Al4Sb3As in P-43m by DFT-PBEsol => energy of formation -0.18 eV/atom
Ge3P4 in Fd-3m, No. 227 by PET-OMat-S (machine-learned potential) => energy of formation 0.24 eV/atom
stannite-type Cu2ZnSiTe4 by DFT-PBEsol => energy of formation -0.14 eV/atom
Mo3RhPt2 in P4/mmm, No. 123 by DFT-PBEsol => energy of formation -0.27 eV/atom
Cu2Ga2STe3 in C2, No. 5 by PET-MAD-S 1.6 (machine-learned potential) => energy of formation -0.43 eV/atom
Hf2SSeTe2 in Pm, No. 6 by r²SCAN+rVV10 => energy of formation -1.33 eV/atom
IrGe in P63/mmc, No. 194 by DFT-HSE06 (remark: doubtful: it includes the strain energy of another functional's geometry) => energy of formation -0.38 eV/atom; vs experiment: IrGe (Pnma): formation enthalpy = -66.21 kJ/mol (direct synthesis calorimetry)
MgZn2Ge3As6 in C2, No. 5 by PET-OMat-S (machine-learned potential) => energy of formation -0.16 eV/atom
Li2AuCu3 in P4/mmm, No. 123 by optPBE-vdW => energy of formation -0.08 eV/atom
NaC2O2 in C2/m, No. 12 by DFT-PBEsol => energy of formation -1.03 eV/atom
TiNb2Pt in Ama2, No. 40 by r²SCAN+SOC => energy of formation -0.59 eV/atom
Si2TiS3Se3 in P3m1, No. 156 by SCAN (remark: doubtful: it includes the strain energy of another functional's geometry) => energy of formation -0.78 eV/atom
Zr2VC3 in Immm, No. 71 by DFT-PBEsol => energy of formation -0.66 eV/atom
KAlSnO4 in I-4, No. 82 by r²SCAN+D3(BJ)-ATM => energy of formation -2.26 eV/atom
Ta4CP2N in P-3m1, No. 164 by r²SCAN+SOC (remark: doubtful: it includes the strain energy of another functional's geometry) => energy of formation -0.81 eV/atom
ScAg5 in P4/mmm by DFT (LDA) => energy of formation -0.12 eV/atom
SrCd2As2O8 in R-3, No. 148 by SevenNet-l3i5 (machine-learned potential) => energy of formation -1.54 eV/atom
Sb2Te5 in C2/m, No. 12 by DFT (LDA) => energy of formation 0.05 eV/atom
post-aragonite SrCO3 by SevenNet-0 (machine-learned potential) => energy of formation -2.24 eV/atom; vs experiment: SrCO3 (strontianite, Pnma): formation enthalpy = -1218.7 kJ/mol (298 K)
VHfTaC3 in P-3m1, No. 164 by TM (remark: doubtful: it includes the strain energy of another functional's geometry) => energy of formation -0.75 eV/atom
Ag4InSn3Sb4 in Pm, No. 6 by PET-OMat-S (machine-learned potential) => energy of formation 0.05 eV/atom
NbOIBr2 in C2 by optB88-vdW => energy of formation -1.86 eV/atom
MgZnGa4O8 in R3m, No. 160 by SCAN+rVV10 (remark: doubtful: it includes the strain energy of another functional's geometry) => energy of formation -2.25 eV/atom
K2TiF4Cl2 in C2/m by DFT-HSE06 => energy of formation -2.91 eV/atom
Rb2HfBr4I2 in C2/m, No. 12 by PET-OMat-S (machine-learned potential) => energy of formation -1.65 eV/atom
KNS3 in R3m, No. 160 by DFT-r2SCAN => energy of formation -0.06 eV/atom
CsLi2ScBr6 in R-3, No. 148 by optB88-vdW => energy of formation -2.20 eV/atom
Mg6SSe5 in C2/m, No. 12 by DFT-r2SCAN => energy of formation -1.49 eV/atom
Ba3PCl3 in Pm-3m, No. 221 by PET-OMat-S (machine-learned potential) => energy of formation -2.14 eV/atom
Zr3TiS8 in R-3m by DFT-HSE06 => energy of formation -1.66 eV/atom
MgTiRhIn in F-43m, No. 216 by DFT-PBEsol => energy of formation -0.40 eV/atom
Ta2V3Cr in R-3m, No. 166 by RPA@r²SCAN => energy of formation -0.17 eV/atom